| formula | space group | case | method | remark | result | experiment |
|---|---|---|---|---|---|---|
| VTi$_2$O$_4$ | C2/m | temperature: 300 | hybrid DFT (HSE06) | without scattering by spins | lattice thermal conductivity in its best direction at 300 K by the Boltzmann equation in HSE06 22.07 W/(m K); mean lattice thermal conductivity with one isotope of each element at 300 K by the Boltzmann equation in HSE06 18.36 W/(m K); lattice thermal conductivity along a at 300 K by the Boltzmann equation in HSE06 12.84 W/(m K); lattice thermal conductivity along b at 300 K by the Boltzmann equation in HSE06 19.61 W/(m K); lattice thermal conductivity along c at 300 K by the Boltzmann equation in HSE06 21.70 W/(m K) | - |
| Cu2ZnSiSe2S2 | C2 | - | Boltzmann equation in r2SCAN | - | share of the lattice thermal conductivity that is tunnelling between modes at 300 K by the Boltzmann equation in r2SCAN 1.71 %; ratio of the best direction's lattice thermal conductivity to the worst's at 300 K by the Boltzmann equation in r2SCAN 1.05; lattice thermal conductivity in its worst direction at 300 K by the Boltzmann equation in r2SCAN 5.56 W/(m K); mean width of the phonons, as a share of their frequency, at 300 K by the Boltzmann equation in r2SCAN 2.43 %; mean lattice thermal conductivity in r2SCAN at 300 K 5.69 W/(m K) | - |
| K$_2$GeAs$_2$ | Ibam | - | r2SCAN with the gap of HSE06, with independent particles | - | highest principal long-wave refractive index 2.78; energy of the single oscillator that stands for its dispersion 4.1 eV | - |
| Hf(CN2)2 | Pbcn | - | DD-RSH-CAM with spin-orbit coupling | - | theoretical excess of the least direct gap over the band gap by DD-RSH-CAM 0.04 eV | - |
| V$_2$NbC | P6$_3$/mmc | - | DFT (r2SCAN) | - | volume 12.8 Å³ per atom | - |
| VNb$_7$La$_8$O$_{32}$ | P2 | - | r2SCAN+rVV10 | - | volume 13.8 Å³ per atom | - |
| Hf4MoN4 | I4/m | (100) surface | DFT (r2SCAN) | - | work function 2.68 eV | - |
| MnGe2Se4 | R-3m | - | DFT (r2SCAN) | - | theoretical band gap 0.00 eV | - |
| Na2ZnSiO4 | Pc | - | hybrid DFT (HSE06) | - | theoretical band gap 5.06 eV | - |
| ZnTiHfN | P6$_3$mc | - | r2SCAN, intrinsic part, bands filled at 300 K | - | spin Hall conductivity in r2SCAN -198 ħ/e S/cm; spin Hall conductivity in r2SCAN with the spin along its own flow 162 ħ/e S/cm | - |
| In$_4$Sb$_3$Se (114) surface | I$\bar{4}$2m | - | r2SCAN+rVV10 | - | surface energy 0.49 J/m² | - |
| RuMoNb$_6$ (01$\bar{1}$8) surface | R$\bar{3}$m | - | r2SCAN+rVV10 | - | surface energy 2.81 J/m² | - |
| CrVO4-type VPO$_4$ | Cmcm | - | Boltzmann equation in r2SCAN+U | without scattering by spins | ratio of the lattice thermal conductivity in r2SCAN+U at 300 K in the best direction to that in the worst 1.41; lattice thermal conductivity in r2SCAN+U at 300 K in the worst direction 18.22 W/(m K); mean lattice thermal conductivity at 300 K by the Boltzmann equation in r2SCAN+U 21.20 W/(m K) | - |
| ordered CdTe$_{0.25}$S$_{0.75}$ | P$\bar{4}$3m | - | DD-RSH-CAM with spin-orbit coupling | - | theoretical band gap 1.93 eV | - |
| alpha-Ta$_2$C | P$\bar{3}$m1 | - | DFT (r2SCAN) | - | volume 13.8 Å³ per atom | volume = 13.77 Å³/atom (293 K, diffraction) |
| VPtO$_4$ | Cmmm | temperature: 300 | Boltzmann equation in the hybrid HSE06 | without scattering by spins | mean lattice thermal conductivity in HSE06 at 300 K 48.07 W/(m K); lattice thermal conductivity in its worst direction at 300 K by the Boltzmann equation in HSE06 31.83 W/(m K); ratio of the best direction's lattice thermal conductivity to the worst's at 300 K by the Boltzmann equation in HSE06 2.42 | - |